DFT results

* MnFeIr4Co2 (Pmmm), 1 + 1 superlattice: mBEEF net magnetization 1.09 Bohr magnetons per atom
* AlNb₆Sb (F4₁32), SL with (m, n) = (2, 2): r2SCAN meta-GGA V/N 17.9 Å3/atom
* Sr2Sb2O4BrCl (Pm), 1 + 1 superlattice: r2SCAN meta-GGA electron effective mass m* 1.01 m0
* zinc-blende ZnS (F-43m): HSE06 hybrid DFT theoretical E_gap 3.28 eV [experiment: band gap 3.7 eV (zincblende, 300 K)]
* AgCuCdSnS4 (I-4): MACE-MPA-0 (machine-learned potential) bulk modulus B 53 GPa
* ReAlSi (P4/nmm): GGA-PBEsol V/N 13.5 Å3/atom
* ordered Ga₀.₅Al₀.₅Se₀.₅S₀.₅ (P3m1): SevenNet-0+D3(BJ) (machine-learned potential) bulk modulus B 24 GPa
* Au₂Cu₄Pd (P-4m2): TASK mean density of states in a window of roughly ±0.4 eV centred on EF 0.266 states/eV per atom
* CoScZn (Imma): r2SCAN meta-GGA theoretical E_gap 0.00 eV
* SnO (tin monoxide) (Pbcm): rev-vdW-DF2 V/N 18.2 Å3/atom [experiment: SnO (P4/nmm): volume 17.48 Å³/atom (diffraction)]
* Au₅Cr (Cmmm): GGA-PBEsol V/N 16.6 Å3/atom
* At₂Sn, sheet, double layer, interlayer rotation 180°, At–At eclipsed across the interface: sX-LDA theoretical smallest direct gap 2.143 eV
* Ti2Fe3As2 (R3m): MACE-MPA-0+D3(BJ) (machine-learned potential) bulk modulus B 265 GPa
* ordered SrCuAl₀.₅Ga₀.₅N (P2₁/m), SL with (m, n) = (2, 2): HSE06 hybrid DFT V/N 17.4 Å3/atom
* Ga4Se4TeS (Pmm2), 2 + 2 superlattice: r2SCAN meta-GGA electron effective mass m* 0.48 m0
* B₄Co₃Ir₃Sc₂ (P6/mmm), SL with (m, n) = (1, 1): PET-OMat-S (machine-learned potential) elastic stiffness constant C44 134.4 GPa, Poisson's ratio from the Hill-averaged bulk and shear moduli 0.293, longitudinal acoustic velocity (polycrystalline average) 6.036 km s⁻¹, polycrystalline shear wave velocity 3.267 km s⁻¹, Debye temperature derived from elastic moduli 476.7 K